HSEsol predicts that the (11-20) surface plane of rhombohedral YAlCO (space group R-3m, No. 166) (5.2 Å film) has a theoretical lowest direct band-gap energy E_dir of 0.985 eV.
HISS predicts that a 2D sheet of tetragonal Cu2CrS4 (space group P-42m, No. 111) (2 layers) has a theoretical lowest direct band-gap energy E_dir of 1.719 eV.
PBEsol gives cubic CdO (space group Pm-3n, No. 223) a theoretical lowest direct band-gap energy E_dir of 0.242 eV. Experimentally, CdO (rocksalt, Fm-3m) has a smallest direct gap of 2.3 eV (optical band gap).
sX-LDA predicts that the (010) surface plane of orthorhombic CdTe (space group Pnma, No. 62) (9.5 Å film) has a theoretical lowest direct band-gap energy E_dir of 1.949 eV. As measured, bulk CdTe (F-43m) has a band gap of 1.45 eV (298 K).
AM05 predicts that TiGeN2O (space group Cc) has a theoretical lowest direct band-gap energy E_dir of 2.679 eV.
MS1 predicts that a 2D sheet of rhombohedral GeP (space group R-3m, No. 166) (4 layers) has a theoretical lowest direct band-gap energy E_dir of 1.720 eV. In the lab, bulk GeP (C2/m) shows a band gap of 0.9 eV.
HSE06 gives the (010) surface plane of monoclinic Pb3CdSSe3 (space group Cm, No. 8) (8.4 Å film) a theoretical lowest direct band-gap energy E_dir of 2.238 eV.
LDA gives monoclinic BiSBr (space group P2_1/m, No. 11) a theoretical lowest direct band-gap energy E_dir of 1.639 eV. In the lab, BiSBr (Pnma) shows a smallest direct gap of 2.03 eV (film, photothermal deflection spectroscopy).
HSE06 gives the (110) surface plane of monoclinic KTiPSe5 (space group C2/m, No. 12) (13.5 Å film) a theoretical lowest direct band-gap energy E_dir of 1.901 eV.
HSE06 predicts that the (100) surface plane of tetragonal HgZn2Te3 (space group I-4m2, No. 119) (8.8 Å film) has a theoretical lowest direct band-gap energy E_dir of 1.968 eV.
HISS+SOC gives monoclinic Sr2V2O7 (space group C2/m, No. 12) a theoretical lowest direct band-gap energy E_dir of 5.932 eV. In experiments on Sr2V2O7 (P-1), the band gap is 2.97 eV (powder, UV-visible absorption edge).
HSE12 gives the (100) surface plane of tetragonal ordered CdS0.8Te0.2 (space group I-4m2, No. 119) (8.5 Å film) a theoretical lowest direct band-gap energy E_dir of 2.126 eV. As measured, CdS0.8Te0.2 (alloy, wurtzite, P63mc) has an optical gap of 2.0 eV (film, direct allowed transition, optical transmission).
TPSS predicts that the (001) surface plane of monoclinic Ge2Si (space group P2_1, No. 4) (11.7 Å film, hydrogen-capped) has a theoretical lowest direct band-gap energy E_dir of 1.312 eV.
TASK gives triclinic CsHS2O7 (space group P-1, No. 2) a theoretical lowest direct band-gap energy E_dir of 8.079 eV.
HSE06 predicts that BaRhO6I (space group P312) has a theoretical lowest direct band-gap energy E_dir of 3.417 eV.
r2SCAN+D3(BJ) predicts that a 2D sheet of tetragonal ThNAt (space group P4/nmm, No. 129) (3 layers) has a theoretical lowest direct band-gap energy E_dir of 2.972 eV.